DFT results

Compound & Space group & Case & Method & Remark & Result & observed \\
\hline
SiGe & R-3m & (10-10) surface, 5.7 Å film, hydrogen-capped & r2SCAN meta-GGA & - & electron affinity χ 3.27 eV & - \\
Ga2AlP2As & P3m1 & (11-20) surface, 5.9 Å film & PBE+D3 & - & electron affinity χ 4.94 eV & - \\
S$_{4}$SnZr & P2/m & two-dimensional structure, 4-layer slab & PBE+D3(BJ) & - & average nearest-neighbor distance 2.556 Å; height difference Δz between the highest and lowest atoms 20.27 Å; mean interlayer distance 5.770 Å & - \\
Ge3Si7C2 & Cm & - & PBEsol+D3(BJ) & - & electronic DOS in a window of about ±0.4 eV centered on the Fermi energy 0.080 states/eV per atom & - \\
ZrGeO4 & I41/a & (001) surface, 5.3 Å film & DFT (PBEsol) & - & VBM depth below vacuum 7.44 eV & - \\
3R-MoS$_{2}$ & R3m & - & non-SCC DFTB+LJ (tight binding) & - & hole effective mass m$_{h}$* harmonically averaged over directions 0.687 m0 & MoS2 (2H, P63/mmc): hole mass = 0.8 m_e (in the basal plane, 20 K, ARPES) \\
wurtzite GaAs & P63mc & (10-10) surface, 13.7 Å film & DFT-LDA & - & theoretical VBM–CBM gap 0.83 eV & bulk GaAs (zincblende, F-43m): band gap = 1.4 eV \\
GaIn$_{2}$P$_{3}$ & Imm2 & - & MACE-MPA-0+D3(BJ) (machine-learned potential) & - & atomic volume 24.0 Å^3/atom & - \\
Re2CrMoO12 & - & sheet & RPBE & doubtful & E$_{vac}$ − E$_{F}$ 6.63 eV & - \\
HfMg$_{14}$Sn & Amm2 & Va$_{Mg}$[0] (site 5 of 7), 32-atom supercell, elemental reference states & DFT (PBE) & - & formation energy 0.96 eV & - \\
β-NaFeO2-type MgN$_{2}$Si & - & (010) surface, 6.5 Å thin film & PET-OMat-S (machine-learned potential) & - & specific surface energy 1.93 J m-2 & - \\
ordered Hf$_{0.5}$Zr$_{0.5}$O$_{2}$ & P2$_{1}$ & (100) surface, 10.1 Å thin film & DFT (PBEsol) & - & electron affinity χ 3.72 eV & - \\
Hf3TiSi8 & C222 & - & optB88-vdW & doubtful: it includes the strain energy of another functional's geometry & alloy formation enthalpy from the Fddd parent compounds TiSi$_{2}$ and HfSi$_{2}$ 12.70 meV per atom & - \\
CdTe & - & film with its surfaces parallel to the (110) planes, thickness t ≈ 14 Å & DFT (PBEsol) & - & electron affinity χ 4.02 eV & - \\
Co4Ni3Cu5 & Pmm2 & - & DFT-LDA & doubtful: it includes the strain energy of another functional's geometry & ΔE$_{f}$ 0.13 eV/atom & - \\
hexagonal BiNa$_{3}$ & P6$_{3}$/mmc & (0001) surface, 4.8 Å thin film & DFT (PBEsol) & - & theoretical E$_{g}$ (direct) 0.178 eV & BiNa3 (bilayer (two triple layers), (001) oriented, P63/mmc): band gap = 0.41 eV (few layers, film, 2 layers, 5 K, scanning tunnelling spectroscopy) \\
C$_{2}$MoSi & P3m1 & (11-20) surface, 7.7 Å thin film & MACE-MPA-0 (machine-learned potential) & - & specific surface energy 2.10 J m-2 & - \\
O$_{2}$Si & C2 & Al$_{Si}$ (site 2 of 3), 1/8 substitution & DFT (PBEsol) & - & theoretical max. energy gap near E$_{F}$ 5.465 eV; theoretical HOMO-LUMO energy gap ΔE$_{HL}$ 0.000 eV & undoped O2Si (amorphous): band gap = 8.9 eV (approximate) \\
ordered Hf$_{0.6}$Ti$_{0.4}$N & C2/m & P$_{N}$ (site 1 of 3), 1/15 substitution & DFT (PBE) & doubtful & energy of substitution 2.93 eV & - \\
cubic AlP & - & (110) surface, 9.7 Å thin film & r2SCAN meta-GGA & doubtful: it includes the strain energy of another functional's geometry & specific surface energy 1.05 J m-2 & - \\
PbSn & R-3m & (11-20) surface, 6.8 Å thin film & DFT (PBE) & doubtful: it includes the strain energy of another functional's geometry & specific surface energy 0.29 J m-2 & - \\
B$_{4}$Mo & Immm & F$_{i}$[0], cell size N$_{atoms}$ = 25 & DFT-LDA & - & electronic DOS in a window of about ±0.4 eV centered on the Fermi energy 0.161 states/eV per atom & - \\
Sb$_{2}$Te$_{3}$ & - & two-dimensional structure & DFT (PBE) & - & VBM depth below vacuum 5.01 eV & - \\
TaW3Mo2 & Cm & - & EAM (force field) & - & K$_{0}$ 269 GPa & - \\